In6AlN3As4 in R3m
functional: hybrid DFT (HSE06)
remark: doubtful: it includes the strain energy of another functional's geometry
E_form: 0.22 eV per atom

Ti3Fe4Ga in P4/mmm
functional: TM
remark: doubtful
DOS within ~0.2 eV of EF: 0.486 states/eV per atom

Mn-Ag-Al compound Mn3AgAl4 in Pmmm
functional: MS-B86bl
DOS within ~0.2 eV of EF: 0.603 states/eV per atom
DOS spin polarization near EF: -48.81 %
largest local magnetic moment (spin contribution): 2.803 μ_B

cadmium monoxide in Fm-3m, (001) in-plane biaxial strain of +1.6%
functional: PET-OMat-S (machine-learned potential)
strain-induced change in total energy: 3.212 meV/atom
avg. in-plane stress (+ = tension): 2.305 GPa

wurtzite mercury(II) telluride
functional: DFT (PBEsol)
V/N: 34.6 A^3/atom
experiment: HgTe (F-43m): volume = 33.85 Å³/atom (diffraction)

BaSrRu2O6 (barium strontium ruthenium oxide) in P63/mmc, under 2 GPa
functional: PBEsol+DMFT
calculated electronic band gap: 0.00 eV

C4H7BrINS2 in Cc, under 12 GPa
functional: PBEsol+D3(BJ)
calculated electronic band gap: 2.14 eV

MgIn2HfO6 (magnesium indium hafnium oxide) in R-3
functional: DFT (LDA)
calculated electronic band gap: 2.57 eV

MnGe2O5 in P-1
functional: MACE-MPA-0 (machine-learned potential)
remark: not the ground state
V/N: 11.2 A^3/atom

HfTiGe2O8 in I-4, (001) in-plane biaxial strain of +0.8%
functional: DFT (r2SCAN)
strain perpendicular to the (001) plane: -0.711 %

germanium(II) telluride in P63/mmc
functional: DFT (r2SCAN)
theoretical density: 6.107 g/cc
mean distance to the closest neighbouring atom: 3.011 Å
lattice parameter a: 4.157 Å
c-axis length: 7.275 Å
Ge-site bond length averaged over the 6 nearest neighbours: 3.011 Å
experiment: GeTe (rhombohedral, low-temperature, R3m): density = 6.29 g/cm³ (x-ray density)

HfW4Si3C8 in P3m1
functional: hybrid DFT (HSE06)
remark: doubtful: it includes the strain energy of another functional's geometry
E_form: 0.36 eV per atom

In3S4 (indium sulfide) in C2/m
functional: DFT (r2SCAN)
DOS within ~0.2 eV of EF: 0.160 states/eV per atom

La2NiAl4Ge2 (lanthanum nickel aluminum germanide) in I4/mmm, (100) plane strained biaxially by +2.4%, remaining dimensions unchanged
functional: DFT (r2SCAN)
DOS within ~0.2 eV of EF: 0.508 states/eV per atom
strain-induced change in total energy: 13.55 meV/atom
avg. in-plane stress (+ = tension): 4.368 GPa

MgCd3SSe3 in P3m1
functional: DFT (r2SCAN)
direction-averaged hole mass mh (harmonic mean): 0.376 m0

manganese aluminum in Pm-3m, uniaxial strain ∥ [111]: +0.75%
functional: DFT (PBEsol)
V/N: 12.4 A^3/atom

melilite-type Ba2CdGe2O7
functional: DFT (r2SCAN)
electron effective mass m*: 0.39 m0

Y6In3O2 (yttrium indium oxide) in I4/mmm, (001) plane strained biaxially by +2.4%, remaining dimensions unchanged
functional: DFT (PBEsol)
DOS within ~0.4 eV of EF: 0.548 states/eV per atom
strain-induced change in total energy: 13.47 meV/atom
avg. in-plane stress (+ = tension): 3.611 GPa

ordered Ta0.5Nb0.5Pd2 in Cmmm
functional: hybrid DFT (HSE06)
DOS within ~0.2 eV of EF: 0.348 states/eV per atom

Y3MoO6 in R-3
functional: DFT (r2SCAN)
remark: doubtful: a missing or small moment may come from starting with too little spin, or none
DOS within ~0.4 eV of EF: 0.574 states/eV per atom

Ni-Pd-Cu compound Ni2Pd2Cu in Cmcm
functional: HSEsol
total magnetic moment per atom: 0.42 μB per atom

InGaSbAs in Pmm2
functional: PET-OMAD-S (machine-learned potential)
V/N: 28.4 A^3/atom

CaPdP in Pmc21
functional: DFT (PBEsol)
E_form: -1.06 eV per atom

NaUO4 (sodium uranium oxide) in R-3m
functional: hybrid DFT (HSE06)
V/N: 13.4 A^3/atom
experiment: volume = 13.28 Å³/atom (diffraction)

LuGaB2O6 in R-3, (0001) in-plane biaxial strain of -3%
functional: DFT (PBEsol)
calculated electronic band gap: 4.80 eV

V2MoZrN4 in P-6m2
functional: DFT (PBEsol)
elastic stiffness c33: 630.5 GPa
elastic stiffness c44: 199.6 GPa
Poisson's ratio νH in the Hill approximation: 0.261
isotropic aggregate VP: 8.665 km s⁻¹
polycrystalline transverse sound velocity: 4.931 km s⁻¹
Debye temperature derived from elastic moduli: 765.1 K

TiTa3Si2C6 in P3m1
functional: DFT (PBEsol)
V/N: 12.6 A^3/atom

Sn2W2S3Se5 in P3m1
functional: LAK
calculated electronic band gap: 0.00 eV

PbFI, nanosheet, uniaxial ΔL/L0 = +2% along the in-plane direction orthogonal to a shortest lattice vector
functional: DFT (LDA)
strain-induced change in total energy: 1.687 meV/atom
uniaxial stress (tension positive): 0.947 N/m

CClN in I4mm, under 4 GPa
functional: PET-OMAD-S+D3(BJ) (machine-learned potential)
remark: without LO-TO splitting
ω_max(Γ): 2232 1/cm
experiment: CClN (Pmmn) at ambient pressure: highest zone-centre phonon = 2210 cm⁻¹ (polycrystal, 78 K, Raman)

BiNiO3 in R3c, +1% uniaxial strain along [0001]
functional: PBEsol+DMFT
calculated electronic band gap: 0.00 eV
experiment: unstrained BiNiO3 (triclinic distorted perovskite, P-1): band gap = 1.1 eV (powder, soft X-ray emission and absorption)

KAlSTe in I212121
functional: DFT (PBEsol)
E_form: -0.96 eV per atom